Calculated properties

Q: What does r2SCAN+U give for Y$_{2}$VO$_{5}$ (C2/c, monoclinic)?
A: The E$_{form}$ is -3.40 eV/atom.

Task: estimate the r2SCAN+D4 result for sulfur dioxide (Aea2, orthorhombic).
Answer: volume 17.4 A^3/atom
Measurements on it find a volume of 18.45 Å³/atom (143 K, diffraction).

Task: estimate the r²SCAN result for AgAlGeSe$_{4}$ (I$\bar{4}$, tetragonal).
Answer: bulk elastic modulus 36 GPa

Q: What does r2SCAN+rVV10 give for Ag$_{2}$Al$_{2}$Te$_{3}$S (C2, monoclinic)?
A: The volume is 27.6 A^3/atom.

Q: What does r²SCAN give for Fe5AlSi4 (P212121)?
A: The modulus of rigidity is 113 GPa and the tensile modulus is 285 GPa.

Task: estimate the r2SCAN+rVV10 result for orthorhombic beryllium silicon nitride (100) (Pna2$_{1}$, orthorhombic).
Answer: specific surface energy 2.86 J/m^2

Task: estimate the r²SCAN result for Sr$_{5}$Cr$_{3}$F$_{19}$ (P1, triclinic).
Answer: energy gain ΔE of the spin-spiral (SS) state vs. the lowest collinear state 0.0 meV per magnetic atom, deviation from collinearity of the nearest mutually rotated spins in the spin spiral 0.00 ° and spin-spiral twist rate q 0 ° per nm

Q: What does r2SCAN+U+rVV10 give for nchwaningite (Mn$_{2}$SiO$_{3}$(OH)$_{2}$·H$_{2}$O)?
A: The D$_{calc}$ is 3.27 g/cm^3 and the ΔE vs. competing phases is -11 meV/atom.
Experimentally, it has a density of 3.2 g/cm³ (nchwaningite).

Q: What does r2SCAN+rVV10 give for ThSe$_{2}$Br$_{2}$ (P$\bar{1}$, triclinic)?
A: The D$_{calc}$ is 5.60 g/cm^3, the ΔE vs. competing phases is 16 meV/atom and the cohesive energy E$_{c}$ is 4.55 eV/atom.

Q: What does r2SCAN+U give for Ca4Ti3O10 (Pbca)?
A: The volume is 11.7 A^3/atom.

Task: estimate the r²SCAN result for ZrFe$_{3}$Co$_{3}$Ga$_{6}$ (P$\bar{1}$, triclinic) (remark: the magnetic order is undecided).
Answer: total magnetic moment per atom 0.00 Bohr magnetons per atom

Q: What does r²SCAN give for CsHSeO4 (P21/c)?
A: The E$_{form}$ is -1.20 eV/atom.

Q: What does HSE give for Mg4HgS5 (I4/m)?
A: The calculated minimum direct band gap is 2.11 eV and the calculated band-gap energy (incl. SOC) is 1.44 eV.

Q: What does r²SCAN give for Fe$_{3}$Co$_{5}$ (Cmmm, orthorhombic)?
A: The total magnetic moment per atom is 2.28 Bohr magnetons per atom.

Q: What does r2SCAN+U give for K2MnO3 (Cmcm)?
A: The E$_{form}$ is -1.84 eV/atom.

Task: estimate the r²SCAN result for InRuO4 (P2/c).
Answer: D$_{calc}$ 6.65 g/cm^3, ΔE vs. competing phases -2 meV/atom and cohesive energy E$_{c}$ 4.72 eV/atom

Task: estimate the r2SCAN+rVV10 result for ordered SnTe$_{0.25}$S$_{0.75}$ (001) (Pm, monoclinic).
Answer: specific surface energy 0.26 J/m^2

Task: estimate the r²SCAN result for Sc$_{4}$AuAl$_{3}$ (001) (P4/mmm, tetragonal).
Answer: specific surface energy 1.63 J/m^2

Q: What does HSE give for Bi$_{4}$GeTe$_{7}$ (P$\bar{3}$m1, trigonal) (remark: without spin-orbit coupling)?
A: The calculated E$_{g}$ is 0.95 eV.
Measurements on Bi4GeTe7 (P-3m1) find a band gap of 0.21 eV (powder, temperature dependence of resistivity in the intrinsic region).

Q: What does DFT-LDA give for CaAg (Cmcm, orthorhombic) (compare: elements)?
A: The DFT-LDA atomic volume is 24.46 A^3/atom and the LDA formation energy is -0.340 eV/atom.
Experimentally, it has a volume of 27.22 Å³/atom (diffraction) and a formation enthalpy of -56 kJ/mol, or -0.29 eV per atom (by solution calorimetry).

Task: estimate the r2SCAN+rVV10 result for BaMg$_{2}$P$_{2}$ (P$\bar{3}$m1, trigonal).
Answer: modulus of rigidity 42 GPa and tensile modulus 100 GPa

Task: estimate the r²SCAN result for FeGaAl (I4mm, tetragonal).
Answer: volume 12.9 A^3/atom

Task: estimate the PBEsol+DMFT at 600 K with a fixed double counting result for FePt5 (Cmmm).
Answer: relative DMFT spectral weight of the magnetic ions at the poorer gap edge (taken as 0 for no gap or a gap set by a wide band) 0.00 %

Task: estimate the r2SCAN+rVV10 result for Pt$_{2}$Bi$_{3}$Sb (20$\bar{1}$) (P2$_{1}$, monoclinic).
Answer: specific surface energy 0.98 J/m^2